With GGA-PBE, we obtain for B2Co3Lu (P6/mmm) a longitudinal acoustic velocity (vL) of 6.34 km s⁻¹, a transverse sound velocity vt of 3.67 km s⁻¹ and a θ_Debye of 550 K. When B2Co3Lu (P6/mmm) is measured, the Debye temperature is 476 K (calorimetric, specific heat).
With r²SCAN, we obtain for pyrite-type nickel diselenide (Pa-3) a longitudinal acoustic velocity (vL) of 4.79 km s⁻¹, a transverse sound velocity vt of 2.90 km s⁻¹ and a θ_Debye of 362 K. As measured, it has a Debye temperature of 297 K (calorimetric, low-temperature limit).
Calculations on C15b Ni5Zr with BEEF-vdW yield a longitudinal acoustic velocity (vL) of 5.79 km s⁻¹, a transverse sound velocity vt of 3.14 km s⁻¹ and a θ_Debye of 446 K. Experiment gives it a Debye temperature of 485 K (AuBe5 type).
Calculations on B33 NiZr (Cmcm) with rVV10 yield a longitudinal acoustic velocity (vL) of 5.07 km s⁻¹, a transverse sound velocity vt of 2.23 km s⁻¹ and a θ_Debye of 285 K. As measured, it has a Debye temperature of 270 K (CrB type).
Calculations on A15 Nb3Al (Pm-3n) with AM05 yield a longitudinal acoustic velocity (vL) of 5.46 km s⁻¹, a transverse sound velocity vt of 2.23 km s⁻¹ and a θ_Debye of 280 K. In the lab, it shows a longitudinal speed of sound of 5.76 km/s (polycrystal, 300 K) and a Debye temperature of 272 K (calorimetric, low-temperature specific heat).
Calculations on hexagonal close-packed zinc with SCAN yield a longitudinal acoustic velocity (vL) of 4.30 km s⁻¹, a transverse sound velocity vt of 2.47 km s⁻¹ and a θ_Debye of 320 K. Experimentally, it has a longitudinal speed of sound of 4210 m/s (rolled), a transverse speed of sound of 2.41 km/s (polycrystal, 293 K) and a Debye temperature of 240 K (average value).
Calculations on GdRh2Si2 (I4/mmm) with r2SCAN+rVV10 yield a longitudinal acoustic velocity (vL) of 5.96 km s⁻¹, a transverse sound velocity vt of 3.46 km s⁻¹ and a θ_Debye of 450 K.
With vdW-DF2, we obtain for AlNTi2 MAX phase a longitudinal acoustic velocity (vL) of 8.27 km s⁻¹, a transverse sound velocity vt of 5.07 km s⁻¹ and a θ_Debye of 695 K. As measured, it has a longitudinal speed of sound of 8.553 km/s (polycrystal, resonant ultrasound spectroscopy), a transverse speed of sound of 5.1 km/s (polycrystal, ultrasonic pulse echo) and a Debye temperature of 600 K (211 MAX phase, diffraction).
With vdW-DF-cx, we obtain for beta-pyrochlore CsO6Os2 a longitudinal acoustic velocity (vL) of 5.79 km s⁻¹, a transverse sound velocity vt of 3.37 km s⁻¹ and a θ_Debye of 455 K. Measurements on CsO6Os2 (Fd-3m) find a Debye temperature of 232 K (β-pyrochlore).
Calculations on LiH (Fm-3m) with vdW-DF3-opt2 yield a longitudinal acoustic velocity (vL) of 10.6 km s⁻¹, a transverse sound velocity vt of 7.28 km s⁻¹ and a θ_Debye of 1179 K. In experiments on it, the longitudinal speed of sound is 10.15 km/s (polycrystal, 298 K, 7Li isotope, Voigt average of single-crystal constants, ultrasound), the transverse speed of sound is 6.7 km/s (polycrystal, 298 K, 7Li isotope, shock waves) and the Debye temperature is 1135 K (from elastic constants, from ultrasonic elastic constants).
Calculations on O6Os2Rb (Fd-3m) with rev-vdW-DF2 yield a longitudinal acoustic velocity (vL) of 5.89 km s⁻¹, a transverse sound velocity vt of 3.43 km s⁻¹ and a θ_Debye of 462 K. Experiment gives it a Debye temperature of 230 K (beta-pyrochlore, powder, 1 K, calorimetric, specific heat).
With revPBE+D3, we obtain for tetragonal gamma-lithium aluminate a longitudinal acoustic velocity (vL) of 7.82 km s⁻¹, a transverse sound velocity vt of 4.25 km s⁻¹ and a θ_Debye of 643 K. Experimentally, LiAlO2 (phase not stated) has a Debye temperature of 676 K (calorimetric, low-temperature heat capacity).
Calculations on titanium aluminum carbide 312 MAX phase with BLYP yield a longitudinal acoustic velocity (vL) of 8.51 km s⁻¹, a transverse sound velocity vt of 5.29 km s⁻¹ and a θ_Debye of 734 K. In the lab, it shows a longitudinal speed of sound of 8.88 km/s (polycrystal, ultrasonic pulse-echo), a transverse speed of sound of 5.44 km/s (polycrystal, ultrasonic pulse-echo) and a Debye temperature of 758 K (312 MAX phase, from elastic constants).
Calculations on EuIn2As2 (P63/mmc) with GGA-PBEsol yield a longitudinal acoustic velocity (vL) of 3.66 km s⁻¹, a transverse sound velocity vt of 2.05 km s⁻¹ and a θ_Debye of 227 K.
With r²SCAN, we obtain for Eu (Im-3m) a longitudinal acoustic velocity (vL) of 2.20 km s⁻¹, a transverse sound velocity vt of 1.29 km s⁻¹ and a θ_Debye of 118 K. Measurements on Eu (phase not stated) find a Debye temperature of 118 K (from elastic constants, value at 0 K).
Calculations on L12 Rh3Ti with GGA-PBE yield a longitudinal acoustic velocity (vL) of 6.23 km s⁻¹, a transverse sound velocity vt of 3.52 km s⁻¹ and a θ_Debye of 477 K. Experiment gives it a Debye temperature of 526 K (calorimetric).
Calculations on layered LiVO2 (R-3m) with BLYP yield a longitudinal acoustic velocity (vL) of 7.14 km s⁻¹, a transverse sound velocity vt of 4.05 km s⁻¹ and a θ_Debye of 628 K.
With BLYP, we obtain for manganese orthosilicate (Pnma) a longitudinal acoustic velocity (vL) of 5.94 km s⁻¹, a transverse sound velocity vt of 2.49 km s⁻¹ and a θ_Debye of 348 K. When it is measured, the longitudinal speed of sound is 6.988 km/s (olivine, single crystal, 298 K, Hill average of single-crystal constants, resonance), the transverse speed of sound is 3.636 km/s (olivine, single crystal, 298 K, Hill average of single-crystal constants, resonance) and the Debye temperature is 535.2 K (olivine, single crystal, 298 K, from elastic constants, Hill average of single-crystal constants, resonance).
With BLYP, we obtain for AlB2-type manganese diboride (P6/mmm) a longitudinal acoustic velocity (vL) of 8.55 km s⁻¹, a transverse sound velocity vt of 5.09 km s⁻¹ and a θ_Debye of 823 K. In experiments on it, the Debye temperature is 632 K (calorimetric, low-temperature specific heat).
With GGA-PBE, we obtain for Cu3Mg(OH)6Cl2 (P-3m1) a longitudinal acoustic velocity (vL) of 4.78 km s⁻¹, a transverse sound velocity vt of 2.69 km s⁻¹ and a θ_Debye of 392 K.
Calculations on CsCl-type CdTm with optB86b-vdW yield a longitudinal acoustic velocity (vL) of 3.34 km s⁻¹, a transverse sound velocity vt of 1.76 km s⁻¹ and a θ_Debye of 197 K.
Calculations on MgAl2O4 spinel (Fd-3m) with BLYP yield a longitudinal acoustic velocity (vL) of 9.50 km s⁻¹, a transverse sound velocity vt of 5.40 km s⁻¹ and a θ_Debye of 820 K. In the lab, MgAl2O4 (Fd-3m) shows a longitudinal speed of sound of 9.776 km/s (spinel, single crystal, 298 K, Hill average from single-crystal elastic constants, ultrasonic pulse), a transverse speed of sound of 5540 m/s (spinel, polycrystal) and a Debye temperature of 862 K (300 K, from elastic constants, derived from measured elastic moduli at T).
With vdW-DF-cx, we obtain for LuNi2B2C (I4/mmm) a longitudinal acoustic velocity (vL) of 5.91 km s⁻¹, a transverse sound velocity vt of 2.97 km s⁻¹ and a θ_Debye of 448 K. In experiments on LuNi2B2C (I4/mmm), the Debye temperature is 360 K (calorimetric, specific heat).
Calculations on zinc-blende aluminum phosphide with GGA-PBEsol yield a longitudinal acoustic velocity (vL) of 7.92 km s⁻¹, a transverse sound velocity vt of 4.41 km s⁻¹ and a θ_Debye of 530 K. In the lab, AlP (F-43m) shows a Debye temperature of 687 K (300 K).